We ran DFT-LDA on TaTi2SiC4 in P3m1, No. 156 (at 4.5 GPa) and found that its cell volume per atom is 12 Å³ per atom.
We ran rVV10 on Zr2S2SeTe in Cm (remark: doubtful: it relaxed to a cell whose proportions differ from the given one's by over 8%) and found that its cell volume per atom is 26 Å³ per atom.
When LiBaAs in P6_3/mmc, No. 194 is calculated with WC, the cell volume per atom is 27 Å³ per atom.
When GaAl2Sb3 in I-4m2, No. 119 (at 0.5 GPa) is calculated with MS0, the cell volume per atom is 29 Å³ per atom.
When ordered Mg0.5Cd0.5Se0.75Te0.25 in Pm, No. 6 is calculated with GGA-PBEsol, the cell volume per atom is 29 Å³ per atom.
When Sc2AlN3 in I4/mmm, No. 139 is calculated with HSE, the cell volume per atom is 10 Å³ per atom.
We ran SCAN+rVV10 on ordered Ge0.8Si0.2 in I4/mmm, No. 139 and found that its cell volume per atom is 18 Å³ per atom.
We ran rSCAN on Be5Hf in P6/mmm, No. 191 and found that its cell volume per atom is 10 Å³ per atom.
When Ga2AlN3 in I-4m2, No. 119 (at 10 GPa) is calculated with r²SCAN, the cell volume per atom is 11 Å³ per atom.
We ran vdW-DF-cx on Ti3N4 in R-3m, No. 166 and found that its cell volume per atom is 10 Å³ per atom.
We ran DFT-LDA on In5N2P2As in Imm2 and found that its cell volume per atom is 21 Å³ per atom.
We ran DFT-LDA on ordered PbGe0.25Sn0.75 in Amm2, No. 38 (biaxial ε∥ = -2.4%, (010) plane) and found that its cell volume per atom is 35 Å³ per atom.
We ran vdW-DF3-opt1 on CsMg4PAs2 in P4/mmm and found that its cell volume per atom is 26 Å³ per atom.
When ordered Ta0.5Nb0.5Ru2Rh in P4/mmm, No. 123 is calculated with r²SCAN, the cell volume per atom is 14 Å³ per atom.
When NiSnO2 in P63/mmc is calculated with DFT-LDA (remark: not the ground state; doubtful), the cell volume per atom is 12 Å³ per atom.
When Ca2LaSc in P4mm, No. 99 is calculated with DFT-LDA, the cell volume per atom is 32 Å³ per atom.
We ran optB88-vdW on AgLa2Y in P4/mmm, No. 123 and found that its cell volume per atom is 30 Å³ per atom.
When CuGaSSe in I212121 is calculated with r2SCAN+D4, the cell volume per atom is 20 Å³ per atom.
We ran PET-OMat-S (machine-learned potential) on K2YBiSe2S2 in P2/m, No. 10 and found that its cell volume per atom is 29 Å³ per atom.
We ran r²SCAN on Rb3CdH5 in I4/mcm, No. 140 (biaxial ε∥ = +2.4%, (001) plane) and found that its cell volume per atom is 22 Å³ per atom.
When NaBaP in P4/nmm, No. 129 is calculated with r²SCAN, the cell volume per atom is 28 Å³ per atom. Experimentally, NaBaP (P-62m) has a volume of 28.37 Å³/atom (diffraction).
We ran HSE on Ba2Pt3 in R-3m, No. 166 and found that its cell volume per atom is 28 Å³ per atom.
We ran HSEsol on hcp Hf in P63/mmc (+0.5% biaxial strain in the (10-10) plane) and found that its cell volume per atom is 22 Å³ per atom. When unstrained Hf (P63/mmc) is measured, the volume is 22.38 Å³/atom (diffraction).
When ordered YSc0.5In0.5N2 in Pmm2, No. 25 is calculated with MACE-MPA-0+D3(BJ) (machine-learned potential), the cell volume per atom is 13 Å³ per atom.
We ran SevenNet-0 (machine-learned potential) on In6P4SbAs in Cm, No. 8 (biaxial ε∥ = -1.5%, (010) plane) and found that its cell volume per atom is 28 Å³ per atom.
We ran HSE on Cs2K2Mg4Bi3Sb in I4mm and found that its cell volume per atom is 37 Å³ per atom.
When HfTi2InC in P4/mmm, No. 123 is calculated with PET-OMat-S (machine-learned potential), the cell volume per atom is 16 Å³ per atom.
When ordered Zn0.25Hg0.75Te in Amm2, No. 38 is calculated with GGA-PBEsol, the cell volume per atom is 33 Å³ per atom.
When Pb2CaMoO6 in C2/m, No. 12 is calculated with N12, the cell volume per atom is 14 Å³ per atom.
We ran r2SCAN+D3(BJ)-ATM on PdCu2 in C2/m, No. 12 and found that its cell volume per atom is 13 Å³ per atom.
When Pb3MgS2Se2 in R-3m, No. 166 is calculated with r²SCAN, the cell volume per atom is 26 Å³ per atom.
We ran GGA-PBEsol on Mg2CoZn2Hg in C2/m, No. 12 and found that its cell volume per atom is 16 Å³ per atom.